MnP-type zirconium monotelluride(010) surface, 5.6 Å film by DFT (PBEsol) → E_vac − EF 3.8 eV
tetragonal ordered GaP0.5As0.5(100) surface (P-4m2, #115), 17.7 Å film by DFT (LDA) → E_vac − E_CBM 4.4 eV
MgAl2N2 (R-3m), (11-20) surface, 4.5 Å film by DFT (LDA) → E_vac − E_CBM 3.7 eV
B2 MgY (Pm-3m) by SevenNet-0 (machine-learned potential) → heat of formation -0.1 eV per atom; vs observed: formation enthalpy -25.3 kJ/mol (by calorimetry)
monoclinic GaAlO3(100) surface (C2/m, #12), 5.8 Å film by DFT (LDA) → average nearest-neighbor distance 1.825 Å, geometric slab thickness excluding atomic radii 3.989 Å, minimum distance between any two atoms 1.809 Å
monoclinic TiPdSi2(010) surface (P21/m, #11), 3.5 Å film by DFT (PBE) → E_vac − EF 4.6 eV
cubic ordered Cs0.25K0.75Cl (Pm-3m, #221), neutral potassium-on-cesium antisite defect (K(Cs)), 32-atom cell, from the pure elements by DFT (PBE) → defect formation energy -0.3 eV
orthorhombic ordered Si0.5Ge0.5(001) surface (Pmma, #51), 5.6 Å film, hydrogen-capped by DFT (PBEsol) (remark: doubtful: it includes the strain energy of another functional's geometry) → surface energy referenced to the bulk and molecular H2 0.564 J/m²
Bi3SbS3Te3 (Pm) by GLLB-SC → directionally averaged hole effective mass (harmonic mean) 0.237 mₑ
stishovite (silicon(IV) oxide), (001) surface plane, 4.0 Å film by r2SCAN+rVV10 → ionisation energy 7.3 eV; vs observed: SiO2 (amorphous): ionisation energy 9.4 eV
monoclinic W3S4Se2 (Cm, #8), neutral tungsten-on-selenium antisite defect (W(Se)) (site 2 of 2), 27-atom cell by DFT (r2SCAN) → M_tot per cell 2 Bohr magnetons, largest local magnetic moment (spin contribution) 1.707 Bohr magnetons
bcc Fe (Im-3m), (111) surface, 8.2 Å film by DFT (PBE) → E_vac − EF 3.9 eV; vs observed: work function 4.81 eV ((111) face)
Ta2Co (I4/mcm) by EAM (force field) → cell volume per atom 16 A^3/atom; vs observed: volume 15.49 Å³/atom (diffraction)
tetragonal MgMnGe (P4/nmm, #129) by DFT (PBE) → cell length a 3.888 Å, lattice parameter c 6.512 Å, crystallographic density Dx 5.125 g/cc, average nearest-neighbor distance 2.594 Å, minimum distance between any two atoms 2.489 Å; vs observed: a = 3.963, c = 6.55 Å (diffraction)
Ti2Ag (I4/mmm), (110) surface, 8.1 Å film by DFT (LDA) → average nearest-neighbor distance 2.712 Å, geometric slab thickness excluding atomic radii 5.901 Å, minimum distance between any two atoms 2.675 Å
monoclinic Zn2SiGeN4 (Pc, #7) by DFT (LDA) → cell volume per atom 11 A^3/atom